DFT results

| formula | symmetry | system | theory | result | measured |
|---|---|---|---|---|---|
| 1T-TiSe2 | P-3m1 | sheet, 4 layers | PBE+D3(BJ) | average nearest-neighbour interatomic distance 2.542 angstrom; out-of-plane distance between the outermost atoms 20.87 angstrom; average layer-to-layer distance 5.912 angstrom | - |
| monoclinic Si6Ge5C | Cm | V_Si (q = 0) defect (site 3 of 4), 36 atoms per supercell, pure elements as reference | DFT-PBEsol | ΔEf 1.58 eV | - |
| C15b Laves phase SnCu4Mg | - | Ti_Mg defect, 1 of 4 replaced | DFT-PBE | substitutional energy 0.48 eV | - |
| zinc-blende CdTe | F-43m | (110) surface, 4.7 Å film | HSE06@PBE | ionization potential 5.84 eV | ionisation energy = 5.8 eV ((110) face) |